r2SCAN meta-GGA predicts that rhombohedral Au3Pt2 [R-3m] has a bulk modulus of 193 GPa. RPBE gives the (210) surface of HfMoGe [Pnma] an adsorption energy of CO by RPBE of -1.854 eV. r2SCAN meta-GGA predicts that WGeAs [C2/m] has a shear modulus of 113 GPa and a Young's modulus of 275 GPa. DFT (PBEsol) predicts that HoSeBr [Pmmn] has a PBEsol gap of the bands other than f, at the valence in the Hubbard-I limit of 2.1 eV. r2SCAN meta-GGA predicts that monoclinic ReTi16Pb15O48 [Cm] (remark: the magnetic order is undecided) has a largest atomic moment of 1.81 μB, a magnetisation of 0.00 T, a size of the spin polarisation at Fermi level of 0.00 % and a lead of parallel spins over the best other order of -2 meV per magnetic atom. r2SCAN meta-GGA gives FeGe [C2/m] a bulk modulus of 110 GPa. Measurements on FeGe (cubic B20, P213) find a bulk modulus of 135 GPa (230 K, high-pressure synchrotron powder diffraction). r2SCAN meta-GGA predicts that YMnAl [Imma] has an energy of the cheapest swap of two unlike atoms of 0.12 eV. r2SCAN+rVV10 predicts that rhombohedral GaCdAsS [R3m] has a theoretical band gap of 1.01 eV. r2SCAN+rVV10 predicts that monoclinic Au2SbS2 [C2/m] has a shear modulus of 7 GPa and a Young's modulus of 19 GPa. r2SCAN meta-GGA predicts that trigonal Ga2V3TiC2 [P3m1] has a density of 6.21 g/cm³, a cohesive energy of 5.60 eV/atom and a states at Fermi level of 0.435 per eV per atom. r2SCAN+rVV10 predicts that RbInBi [P4/nmm] has a bulk modulus of 20 GPa. r2SCAN meta-GGA gives the (112) surface plane of orthorhombic Al5Co6Mn [Cmmm] a surface energy of 2.61 J/m². r2SCAN meta-GGA gives orthorhombic Th2Si3 [Imm2] a net magnetic moment of 0.00 μB per atom. r2SCAN with spin-orbit coupling predicts that tetragonal Ga2SiTe [I-42d] has a valley splitting of the valence edge in r2SCAN of 0.000 meV. r2SCAN meta-GGA predicts that monoclinic Tc3Zr2Si4 [C2/c] has a theoretical band gap of 0.00 eV. r2SCAN+rVV10 gives h-ditungsten trinitride a density of 12.23 g/cm³, an energy above competing phases of 381 meV/atom, a cohesive energy of 6.46 eV/atom and a states at Fermi level of 0.37 per eV per atom.